Simulation summary

tetragonal ScRu2Si2 [I4/mmm] was studied in r2SCAN, where its lattice constant a equals 4.116 Å, its lattice constant c equals 9.248 Å, its density equals 6.428 g/cm³, its mean distance to the nearest neighbour equals 2.491 Å and its mean distance from Ru to its 4 nearest neighbours equals 2.340 Å. triclinic Ca2V2O7 (calcium pyrovanadate) [P-1] (biaxially strained by -1% in the (001) plane) was studied in r2SCAN, where its lattice constant a equals 6.595 Å, its lattice constant b equals 6.874 Å, its lattice constant c equals 7.034 Å, its density equals 3.424 g/cm³, its mean distance to the nearest neighbour equals 1.813 Å and its shortest distance from O to its first shell of neighbours equals 1.650 Å. In the lab, Ca2V2O7 (P-1) shows a = 6.667, b = 6.92, c = 7.016 Å (X-ray diffraction, on the paper's own axes). YSbO3 [R3m] (at 1.5 GPa) was studied in r2SCAN, where its lattice constant a equals 6.207 Å, its lattice constant c equals 7.786 Å, its density equals 4.960 g/cm³, its mean distance to the nearest neighbour equals 2.021 Å and its mean distance from the Y site to its 6 nearest neighbours equals 2.280 Å. Within r2SCAN, tetragonal GaAl4N2P3 [I-4m2] is found to have a lattice constant a of 3.579 Å, a lattice constant c of 24.60 Å, a density of 3.147 g/cm³ and a mean distance to the nearest neighbour of 2.121 Å.